CoCu3Sn4 (space group P-3m1), (10-10) surface, 3.5 Å film / GGA-PBE / density of electronic states g(E) within roughly 0.2 eV on either side of the Fermi level 0.572 states/eV per atom
HfZrSe4 (space group C2/m, monoclinic), ultrathin sheet, 1 monolayer / PBE+D3(BJ) / E_vac − E_VBM 5.5 eV
(1 1 0)-oriented D03 Fe3Ga surface, 8.0-Å-thick slab / SevenNet-0 (machine-learned potential) / surface formation energy 1.5 J/m²
CaTaO3 (space group Pm-3m), neutral Ca vacancy, 40-atom cell / GGA-PBE / density of electronic states g(E) within roughly 0.4 eV on either side of the Fermi level 0.216 states/eV per atom
nevskite (BiSe) (space group P-3m1, trigonal) / PBE+D3(BJ) / cell length a 4.214 Å / c 22.64 Å; vs expt.: a = 5.99 Å (298 K)
Ga2Al2GeO8 (space group C2/m), (001) surface, 22.9 Å film / r²SCAN / E_vac − E_VBM 7.0 eV
ZrTiSi2 (space group Pmc21), (010) surface, 15.4 Å film / LDA (remark: doubtful: it includes the strain energy of another functional's geometry) / surface formation energy 2.8 J/m²
BaHfCCl (space group R3m, rhombohedral), Sr(Ba) center, 14.3% Sr doping / GGA-PBE / cell length a 3.573 Å / c 22.55 Å / doped-site bond distance d_avg, averaged over the 3 nearest neighbours 2.772 Å / ΔV_atom/V_atom -0.784 %
wurtzite AlP (space group P6_3mc, hexagonal), As(P) center, site fraction 1/18 / HSE06@PBE / computed largest eigenvalue gap in the neighborhood of the Fermi level 2.773 eV / computed occupied-unoccupied gap 2.773 eV; vs expt.: undoped AlP (phase not stated): band gap = 2.45 eV (approximate)
high-temperature tetragonal NbPO5, As(P) center, site fraction 1/4 / SevenNet-0 (machine-learned potential) / energy of substitution 4.1 eV
PtS2 (space group Pa-3, cubic) / GGA-PBE / density of electronic states g(E) within roughly 0.4 eV on either side of the Fermi level 0.639 states/eV per atom
HfTa2Si6 (space group C222, orthorhombic), neutral Ta(Hf) center, 36-atom simulation cell / SCAN / density of electronic states g(E) within roughly 0.4 eV on either side of the Fermi level 0.252 states/eV per atom
CsRbCd2F6 (space group Fm-3m, cubic) / GGA-PBE / formation energy from the elements -2.4 eV/atom
α-CaAlF5, Ge(Al) center, site fraction 1/4 / PBE+D3(BJ) / energy of substitution 6.4 eV
Ga2TeSe (space group P-3m1, trigonal), ultrathin sheet, 2-layer / HSE06 / computed energy band gap 1.8 eV; vs expt.: GaTe0.5Se0.5 (alloy, monoclinic, C2/m): band gap = 1.8 eV (nanostructure, photoluminescence)
CoPdNi, (11-20) thin film, roughly 8 Å in thickness, outermost Pd sites occupied by Pt / LDA / density of electronic states g(E) within roughly 0.2 eV on either side of the Fermi level 1.377 states/eV per atom / spin polarization P close to the Fermi level -68.17 % / highest spin moment of any atom 1.931 μB